Calculated properties

- hafnium tungsten vanadium oxide HfW$_2$VO$_8$ (space group C222, no. 21): r²SCAN (remark: doubtful: a missing or small moment may come from starting with too little spin, or none) calculated bandgap energy 0.00 eV
- RbKZnTe (space group F-43m), on the lattice of RbKHgTe: r²SCAN elastic constant C$_{44}$ 10.50 GPa, Poisson's ratio (Voigt–Reuss–Hill average) 0.252, v$_L$ (polycrystal) 2.699 km/s, v$_t$ (polycrystal) 1.553 km/s, Debye temperature from elastic wave velocities 152.8 K
- Zr-Zn-Pb-Al compound ZrZnPbAl (space group Pmmm, no. 47): r²SCAN ΔE$_f$ -0.16 eV per atom
- Hg$_2$Cd$_3$Se$_4$Te (space group Imm2, no. 44), (100) in-plane biaxial strain of +1%: r²SCAN (remark: doubtful: the gap is so narrow that the bands may be crossed or inverted) calculated direct gap E$_g$,dir 0.119 eV
- molybdenum nitride MoN (space group Pnma, no. 62): RPA@r²SCAN ΔE$_f$ -0.42 eV per atom [experimental value: MoN (phase not stated): formation enthalpy = -70 kJ/mol]
- Li2AgP (space group Cmcm): PBEsol density 3.925 g/cm^3, nearest-neighbor distance averaged over all atoms 2.490 Å, lattice parameter a 7.462 Å, cell parameter along the b axis 6.475 Å, c 5.348 Å, ⟨d⟩ from the Li site to its 15 NNs 3.020 Å
- lead scandium oxide Pb$_3$Sc$_4$O$_9$ (space group R3, no. 146): SevenNet-0+D3(BJ) (machine-learned potential) average volume per atom 13.9 Å³/atom
- Co$_2$P$_2$O$_7$ (space group C2/m, no. 12), magnetic moments in a 120° spiral: PBEsol net spin moment 0.00 μ_B/atom
- orthorhombic Sr$_2$Si: WC directional harmonic mean hole mass ⟨1/m$_h$*⟩⁻¹ 0.186 m0
- chromium selenide CrSe (space group Cmcm, no. 63): HSE06 highest spin moment of any atom 3.861 μ_B [experimental value: CrSe (phase not stated): ordered moment = 2.9 μB (for Cr, in the basal plane, only the component perpendicular to c; non-collinear umbrella structure, total moment is larger, neutron diffraction)]
- calcium magnesium platinum germanide Ca$_2$MgPt$_4$Ge$_3$ (space group P-4m2, no. 115), (110) in-plane biaxial strain of -1%: HISS calculated bandgap energy 0.00 eV
- Pd-Cu compound Pd$_5$Cu$_3$ (space group P6$_3$/mcm, no. 193): r²SCAN density 10.64 g/cm^3, nearest-neighbor distance averaged over all atoms 2.524 Å, lattice parameter a 7.211 Å, c 5.007 Å, min. NN distance for Pd 2.504 Å
- C38-type MnAlGe: optB88-vdW N(E) within ~0.2 eV of E$_F$ 0.547 states/eV per atom, electron spin polarization in an energy window around E$_F$ -53.72 %, highest spin moment of any atom 1.735 μ_B [experimental value: ordered moment = 1.4 μB (powder, for Mn, neutron diffraction)]
- Mn-Co-Zn compound MnCoZn$_2$ (space group P4/mmm, no. 123): PBEsol atomic orbital magnetic moment (most magnetic element) 0.015 μ_B
- magnesium manganese chloride MgMn$_2$Cl$_6$ (space group C2/m, no. 12): rVV10 (remark: not the ground state) electron effective mass m* 1.83 m0
- strontium cadmium antimonide SrCd$_2$Sb$_2$ (space group P-3m1, no. 164): WC (remark: doubtful: it includes the strain energy of another functional's geometry) ΔE$_f$ -0.50 eV per atom